We ran DFT (PBEsol) on orthorhombic PdNiCuSn (Pmmm, no. 47) (+2.4% shear deformation between [001] and [010]) and found that its lowest q = 0 optical phonon frequency ν_opt (minus sign if imaginary) is 114.1 1/cm. We ran MACE-MPA-0 (machine-learned potential) on Mo6Co7 (R-3m) (at 4.5 GPa) and found that its volume per atom is 12.4 A^3/atom. Experimentally, Mo6Co7 (R-3m) at ambient pressure has a volume of 12.90 Å³/atom (diffraction). When Zr2N2Te (P-3m1) (+1.5% uniaxial strain along [11-20], other dimensions held) is calculated with hybrid DFT (HSE06), the calculated Eg is 0.00 eV. We ran MACE-MPA-0 (machine-learned potential) on MgTlO6Br (P-31c) and found that its bulk modulus K is 100 GPa. We ran hybrid DFT (HSE06) on monoclinic ordered Sc0.25Ga0.25Al0.5N (Cm, no. 8) and found that its calculated Eg is 4.49 eV. When monoclinic AlNbO4 (C2/m) (-0.75% uniaxial strain along [010]) is calculated with hybrid DFT (HSE06), the calculated lowest direct band-gap energy E_dir is 5.502 eV, the hole effective mass mh* harmonically averaged over directions is 2.793 m₀, the strain energy Es is 0.609 meV/atom and the uniaxial stress σ (positive in tension) is -2.215 GPa. We ran N12-SX on triclinic CuV2O6 (copper metavanadate) (P-1, no. 2) and found that its maximum local spin moment is 0.749 μB. Experiment gives it an ordered moment of 0.72 μB (for Cu, assuming one of two possible magnetic structures, extrapolated to 0 K, by neutron diffraction, on a powder). We ran MEAM (force field) on tetragonal TiAl2 (I4_1/amd, no. 141) ((001) in-plane biaxial strain of +1%) and found that its volume per atom is 16.6 A^3/atom. When unstrained TiAl2 (Cmmm) is measured, the volume is 16.09 Å³/atom (diffraction). When trigonal Bi4As2Se3 (P-3m1, no. 164) (-1.5% axial strain in the [1-100] direction) is calculated with HSE06+D3, the calculated Eg is 0.75 eV. We ran PET-MAD-S 1.6+D3(BJ) (machine-learned potential) on rhombohedral KNaBeGeI6 (R3, no. 146) and found that its E_form is -1.11 eV atom⁻¹. We ran DFT (r2SCAN) on orthorhombic GeIn2S2Te2 (Pmm2, no. 25) (at 0.5 gigapascals) and found that its volume per atom is 26.1 A^3/atom. When tetragonal HfSnO4 (I-4m2, no. 119) is calculated with DFT (PBEsol), the calculated lowest direct band-gap energy E_dir is 3.411 eV. When triclinic FeS6F2 (P-1, no. 2) (antiferromagnetic order between adjacent (001) planes) is calculated with r²SCAN+rVV10, the volume per atom is 18.3 A^3/atom. When hexagonal Zr3O (P6_322, no. 182) is calculated with SevenNet-0 (machine-learned potential), the elastic tensor component C44 is 35.10 GPa, the Hill-averaged Poisson ratio is 0.364, the aggregate compressional wave velocity VP is 4.656 km/s, the aggregate shear-wave velocity VS is 2.155 km/s and the Debye temperature (elastic) is 274.4 K. We ran PET-OMat-S (machine-learned potential) on monoclinic Fe3Mn2Pt4Ni3 (P2/m, no. 10) (remark: not the ground state) and found that its lowest q = 0 optical phonon frequency ν_opt (minus sign if imaginary) is 66.06 1/cm. We ran r²SCAN-L on orthorhombic PbSnCdSe3 (Imm2, no. 44) (remark: doubtful: it includes the strain energy of another functional's geometry) and found that its E_form is -0.56 eV atom⁻¹. We ran DFT (PBEsol) on rhombohedral In13C2 (R-3m, no. 166) (remark: without LO-TO splitting) and found that its highest-frequency Γ mode without LO–TO splitting is 626 1/cm. When tetragonal Fe2AlS2 (I4/mmm, no. 139) (in the unit cell of Fe2TlS2) is calculated with MS-PBEl, the D(E) averaged from about 0.2 eV below to about 0.2 eV above EF is 0.416 states/eV per atom. We ran hybrid DFT (HSE06) on rhombohedral TlIF6 (R-3m, no. 166) (in the unit cell of CsIF6) and found that its calculated Eg is 4.88 eV. We ran hybrid DFT (HSE06) on rhombohedral InGaAl5P7 (R3m, no. 160) and found that its electron effective mass is 0.33 m₀. We ran DFT (r2SCAN) on hexagonal InAl2C (P6_3/mmc, no. 194) (at 6 gigapascals) and found that its D(E) averaged from about 0.2 eV below to about 0.2 eV above EF is 0.117 states/eV per atom. We ran DFT (r2SCAN) on monoclinic ordered TiTa0.5Nb0.5Co2Al2 (Cm, no. 8) ((001) in-plane biaxial strain of +3%) and found that its D(E) averaged from about 0.4 eV below to about 0.4 eV above EF is 0.764 states/eV per atom, its strain energy Es is 20.58 meV/atom and its mean biaxial stress (tension positive) is 7.566 GPa. We ran hybrid DFT (HSE06) on La3Si2C2 (I4/mmm) and found that its calculated Eg is 0.00 eV. We ran PBEsol+D3(BJ) on orthorhombic CTe2 (carbon ditelluride) (Pbcn, no. 60) (remark: doubtful) and found that its electron effective mass is 0.83 m₀. We ran r²SCAN+D3(BJ) on triclinic C14H4S12 (P-1, no. 2) (+2% axial strain in the [010] direction) and found that its volume per atom is 15.3 A^3/atom. Experiment gives unstrained C14H4S12 (P-1) a volume of 15.67 Å³/atom (292 K, diffraction). When hexagonal AgIn (P6/mmm, no. 191) is calculated with DFT (PBEsol), the E_form is -0.01 eV atom⁻¹. When monoclinic TiTaNb2W4 (C2/m, no. 12) is calculated with rMS-RPBEl, the D(E) averaged from about 0.2 eV below to about 0.2 eV above EF is 0.982 states/eV per atom. When hexagonal TiCu2Al (P6_3/mmc, no. 194) ((0001) in-plane biaxial strain of +0.75%) is calculated with DFT (r2SCAN), the strain component in the direction normal to (0001) is -0.381 %. When tetragonal Rb2UO4 (rubidium uranate) (I4/mmm, no. 139) is calculated with hybrid DFT (HSE06), the mass density is 5.906 g/cm^3, the ⟨dNN⟩ is 2.282 angstrom, the lattice parameter a is 4.368 angstrom, the unit cell dimension c is 13.94 angstrom and the average first-shell bond length around the Rb site is 2.959 angstrom. Experimentally, it has a = 4.345, c = 13.83 Å (K2MgF4 type). We ran DFT (PBEsol) on rhombohedral NaRhF6 (R-3, no. 148) and found that its calculated Eg is 0.00 eV. We ran hybrid DFT (HSE06) on cubic Zr3Rh (Pm-3n, no. 223) (in the unit cell of Nb3Rh) and found that its calculated Eg is 0.00 eV. Experimentally, unstrained Zr3Rh (phase not stated) has a band gap of 0 eV (a metal, no gap). We ran DFT (PBEsol) on tetragonal Ti2MnPt2CuIn2 (P-4m2, no. 115) and found that its mass density is 11.17 g/cm^3, its ⟨dNN⟩ is 2.695 angstrom, its lattice parameter a is 4.407 angstrom, its unit cell dimension c is 6.383 angstrom and its ⟨d⟩ from the In site to its 8 NNs is 2.721 angstrom.